Computed values

CuZn₂(AsO₄)₂ (P1̄) | HSE06 hybrid DFT | optical dielectric constant 3.33 | refractive index (RI) 1.82 | birefringence Δn 0.104 | below-gap reflectance 0.085 | clamped-ion polarisability 16.2 Å³ per formula unit; vs measured: refractive index = 1.842 (at 589 nm, middle principal value)